Crystal & Symmetry & Case & Theory & Remark & Result & observed \\
\hline
Ni2GeO4 & Fd-3m & - & HSE06 & - & largest atomic spin magnetic moment 1.712 μ_B & ordered moment = 2.2 μB (cubic, for Ni, 4.2 K) \\
tetragonal LuCoC$_{2}$ & P4/nmm, No. 129 & - & PET-OMat-S (machine-learned potential) & - & elastic stiffness c44 72.79 GPa; Poisson's ratio from the Hill-averaged bulk and shear moduli 0.273; longitudinal wave velocity of the polycrystalline aggregate 5.681 km s⁻¹; isotropic aggregate V$_{S}$ 3.175 km s⁻¹; Debye temperature from elastic constants 474.9 K & LuCoC2 (orthorhombic CeNiC2-type, Amm2): Debye temperature = 444 K (calorimetric, low temperature specific heat) \\
orthorhombic Ti$_{4}$Ru$_{3}$Cu & Pmmm, No. 47 & - & PET-OMAD-S (machine-learned potential) & - & volume 14.1 Å3/atom & - \\
orthorhombic Ta$_{3}$Al$_{4}$ & Immm, No. 71 & - & PBEsol & - & calculated energy gap 0.00 eV & - \\
tetragonal Ti$_{4}$RuRh & P4/mmm, No. 123 & - & AM05 & - & volume 14.9 Å3/atom & - \\
triclinic Cs$_{2}$H$_{2}$SSe & P-1, No. 2 & - & AM05 & - & average electron effective mass 0.38 m0 & - \\
tetragonal Sc$_{5}$Pt$_{4}$Li & P4/mmm, No. 123 & biaxially strained by -2.4% in the (001) plane, cell otherwise fixed & PBEsol & - & mean density of states in a window of roughly ±0.2 eV centred on E$_{F}$ 0.771 states/eV per atom; ⟨σ$_{∥}$⟩ (tension positive) -6.973 GPa & - \\
orthorhombic Ta$_{3}$V$_{3}$N$_{10}$ & Amm2, No. 38 & +1% (001) biaxial strain & r²SCAN & doubtful & average electron effective mass 0.78 m0 & - \\
trigonal KV$_{2}$Br$_{6}$ & P-31m, No. 162 & FM spin arrangement & r²SCAN & - & calculated energy gap 0.00 eV & - \\
orthorhombic Ti$_{2}$MoGe$_{6}$ & C222, No. 21 & +0.5% (001) biaxial strain & TASK & - & mean density of states in a window of roughly ±0.2 eV centred on E$_{F}$ 0.285 states/eV per atom & - \\
Ru3PtAl4 & R-3m & - & MVS & - & mean density of states in a window of roughly ±0.2 eV centred on E$_{F}$ 0.315 states/eV per atom & - \\
BaSr2Zn3O6 & C2 & - & HSE06 & - & average electron effective mass 0.38 m0 & - \\